First-principles data

We ran GFN1-xTB (tight binding) on orthorhombic ZrTi₂VC₄ (Pmmm, #47) (-2.4% biaxial strain in the (001) plane) and found that its volume per atom is 9.7 Å3/atom.
We ran PET-OMat-S (machine-learned potential) on hexagonal Zr₆GaSn (P-6m2, #187) and found that its volume per atom is 21.6 Å3/atom.
When orthorhombic HAlO₂ (Pmn2₁, #31) is calculated with PET-OMAD-S (machine-learned potential), the volume per atom is 7.0 Å3/atom. In the lab, it shows a volume of 7.05 Å³/atom (diffraction).
We ran PET-MAD-S 1.6 (machine-learned potential) on hcp zinc metal (P6₃/mmc, #194) and found that its volume per atom is 15.1 Å3/atom. In the lab, Zn (P63/mmc) shows a volume of 15.21 Å³/atom (diffraction).
We ran PBE on orthorhombic TlGaPAs (Pmm2, #25) (-1.5% biaxial strain in the (001) plane) and found that its volume per atom is 25.7 Å3/atom.
We ran SevenNet-l3i5 (machine-learned potential) on BaPd2As2 (I4/mmm) (started as C2/m) and found that its volume per atom is 21.7 Å3/atom.
We ran LDA on rhombohedral Hf₂Zr₂C₃N (R3m, #160) (+1% uniaxial strain along [0001]) and found that its volume per atom is 12.2 Å3/atom.
We ran PBE on tetragonal CaLaScO₄ (I4mm, #107) and found that its volume per atom is 14.3 Å3/atom.
We ran PBEsol on orthorhombic BaSrSnTiO₆ (Pmmm, #47) and found that its volume per atom is 12.9 Å3/atom.
We ran r2SCAN on monoclinic Ge₉SnSi₂ (Cm, #8) (+1.5% uniaxial strain along [010]) and found that its volume per atom is 23.4 Å3/atom.
When L12 Fe₃Ni (-1% uniaxial strain along [001]) is calculated with MACE-MPA-0 (machine-learned potential), the volume per atom is 11.6 Å3/atom.
We ran PBE on FeCoNi (I4mm) and found that its volume per atom is 11.2 Å3/atom.
When tetragonal LaPt₂Si₂ (P4/nmm, #129) is calculated with PET-OMat-S (machine-learned potential), the volume per atom is 18.5 Å3/atom.
We ran PBEsol on Ag5FCl4 (I4/mmm) and found that its volume per atom is 20.4 Å3/atom.
We ran GFN1-xTB (tight binding) on orthorhombic dibismuth triselenide (Bi₂Se₃) (Pnma, #62) (-3% biaxial strain in the (010) plane) and found that its volume per atom is 24.5 Å3/atom. As measured, unstrained Bi2Se3 (Pnma) has a volume of 28.11 Å³/atom (diffraction).
We ran PBE on cubic Ca₃PI₃ (Pm-3m, #221) and found that its volume per atom is 34.1 Å3/atom. In experiments on Ca3PI3 (I4132), the volume is 33.35 Å³/atom (diffraction).
We ran PBE on orthorhombic ditantalum pentoxide (Ta₂O₅) (Pmm2, #25) (-3% biaxial strain in the (001) plane) and found that its volume per atom is 12.3 Å3/atom. When unstrained Ta2O5 (Pmmm) is measured, the volume is 12.73 Å³/atom (diffraction).
When rhombohedral GePb₃C₃Sn (R3m, #160) is calculated with PBEsol, the volume per atom is 20.6 Å3/atom.
We ran PET-OMat-S (machine-learned potential) on monoclinic Ga₄Al₄N₅P₃ (Pm, #6) and found that its volume per atom is 14.3 Å3/atom.
When trigonal MgCd₂Se₃ (P3m1, #156) (P3m1 order with 17% unlike pairs) is calculated with PBE, the volume per atom is 28.9 Å3/atom.
When rhombohedral Cd₂HfGeO₆ (R3, #146) is calculated with PET-MAD-S 1.6 (machine-learned potential), the volume per atom is 12.2 Å3/atom.
We ran CHGNet 0.3.0 (machine-learned potential) on Ti4H5 (P-42m) (+1.5% biaxial strain in the (001) plane) and found that its volume per atom is 9.1 Å3/atom.
When orthorhombic Ba₃HfTi₂O₉ (Amm2, #38) is calculated with SevenNet-l3i5 (machine-learned potential), the volume per atom is 13.9 Å3/atom.
We ran MACE-MPA-0 (machine-learned potential) on tetragonal NbZrTi₂O₈ (P-4m2, #115) and found that its volume per atom is 10.8 Å3/atom.
When CsCoCl3 (P63/mmc) is calculated with PET-OMat-S (machine-learned potential), the volume per atom is 28.5 Å3/atom. Experiment gives CsCoCl3 (P63/mmc) a volume of 27.09 Å³/atom (diffraction).
We ran PBE+D3(BJ) on trigonal WMoS₃Se (P3m1, #156) and found that its volume per atom is 17.9 Å3/atom.
We ran PET-OMAD-S (machine-learned potential) on monoclinic GeSi₂N₄ (P2₁/m, #11) (-2% biaxial strain in the (001) plane) and found that its volume per atom is 10.8 Å3/atom.
We ran PBEsol on monoclinic Pt₃Cd₃Sn₂ (Pm, #6) (-1% biaxial strain in the (001) plane) and found that its volume per atom is 19.1 Å3/atom.
When monoclinic AgCu₇O₄ (P2/m, #10) is calculated with MACE-MPA-0+D3(BJ) (machine-learned potential), the volume per atom is 13.2 Å3/atom.
When hexagonal MoAl₅ (P6₃22, #182) (-2% uniaxial strain along [0001]) is calculated with PET-OMat-S (machine-learned potential), the volume per atom is 15.2 Å3/atom. In the lab, unstrained MoAl5 (P6322) shows a volume of 15.43 Å³/atom (diffraction).
When trigonal CoAuGa₃ (P3m1, #156) is calculated with MACE-MPA-0 (machine-learned potential), the volume per atom is 15.9 Å3/atom.
We ran MACE-MPA-0 (machine-learned potential) on tetragonal Mn₃Ag₂Cu₅ (P4/mmm, #123) (+0.8% biaxial strain in the (001) plane) and found that its volume per atom is 14.0 Å3/atom.